## Al2V2O(BO3)3 [No. 150]
PBE results
formation energy from the elements: -2.46 eV/atom

## LuFeCo [No. 74], transition: Curie
r2SCAN linear response, mean field results
Curie temperature TC in the mean-field approximation (linear-response method): 1769 K

## monoclinic CoGeO3
r2SCAN+rVV10 results
highest magnetic moment on any atom: 2.56 μB
magnetization: 0.00 T
energy change from FM to the most stable non-FM ordering: -17 meV per magnetic atom
expt.: ordered moment 2.86 μB (single crystal, for Co, 3 K, single-crystal neutron diffraction)

## TlCrCl3 [No. 15]
r2SCAN+U results
formation energy from the elements: -1.30 eV/atom

## Ba2ScRuO6 [Fm-3m]
HSE06 results
average volume per atom: 13.3 A^3/atom

## ZnNi3O4 [Pm-3m]
r2SCAN results
K0: 211 GPa

## BaPdSi [No. 198]
PBE results
theoretical density: 5.93 g cm⁻³
energy above the convex hull of competing phases: -108 meV atom⁻¹
atomization energy per atom: 4.13 eV/atom
DOS(EF): 0.24 per eV per atom

## LuCo4P3 [No. 123]
PBE results
theoretical density: 8.30 g cm⁻³
atomization energy per atom: 5.17 eV/atom
DOS(EF): 0.65 per eV per atom

## ThAuIn [No. 216]
r2SCAN results
theoretical density: 11.02 g cm⁻³
atomization energy per atom: 4.65 eV/atom

## FePdF6 [P-1]
r2SCAN+U results
highest magnetic moment on any atom: 4.06 μB
magnetization: 0.11 T
energy change from FM to the most stable non-FM ordering: -86 meV per magnetic atom

## RbAuBr2 [No. 140]
r2SCAN+rVV10 results
formation energy from the elements: -1.05 eV/atom

## Yb2O3 [No. 51]
the free ion's multiplets results
μ_eff (free f ion, 300 K): 4.5 μB

## tetragonal BaTiO3 [No. 99]
r2SCAN+rVV10 results
net magnetic moment μ: 0.00 μB/atom

## Tl3Fe2Br2Cl7 [No. 12]
r2SCAN+U+rVV10 results
highest magnetic moment on any atom: 3.93 μB
magnetization: 0.00 T
energy change from FM to the most stable non-FM ordering: -84 meV per magnetic atom

## CsAuI2Cl [No. 139]
r2SCAN results
average volume per atom: 38.9 A^3/atom

## TbHTe [No. 187]
r2SCAN+rVV10 results
remark: 4f moments left out
net magnetic moment μ: 0.00 μB/atom

## AsCl5 [No. 141]
r2SCAN+D3 results
net magnetic moment μ: 0.00 μB/atom

## Na3LaMn3O3(AsO4)3 [No. 176]
r2SCAN+U results
Na-induced volumetric strain with respect to the empty framework: 10.6 %
mean deinsertion voltage from the starting composition to the Na-free host: 4.58 V
average binding energy of the Na atoms: 4.58 eV/atom
energy above competing phases after complete Na removal: 128 meV atom⁻¹
average voltage for full Na extraction: 4.58 V

## Cs2CuTaSe4 [C2]
HSE06 results
calculated smallest direct band-gap energy Eg,dir: 2.91 eV

## Na2NiFe2O5 [No. 12]
r2SCAN+U results
net magnetic moment μ: 0.00 μB/atom

## W4Co4B3 [No. 6]
PBE results
net magnetic moment μ: 0.00 μB/atom

## NiF [No. 119]
r2SCAN results
formation energy from the elements: -0.90 eV/atom

## wurtzite-derived Mg2SbN3, ion: Mg, by: vacancy, directions: 1
a learned potential (on structures that it relaxed and DFT didn't) results
ML-potential V_Mg hopping barrier E_mig for the easiest percolating pathway: 1.01 eV

## ordered Ba1.5Sr0.5TiReO6 [No. 194]
r2SCAN results
theoretical density: 7.38 g cm⁻³
energy above the convex hull of competing phases: 20 meV atom⁻¹
atomization energy per atom: 6.19 eV/atom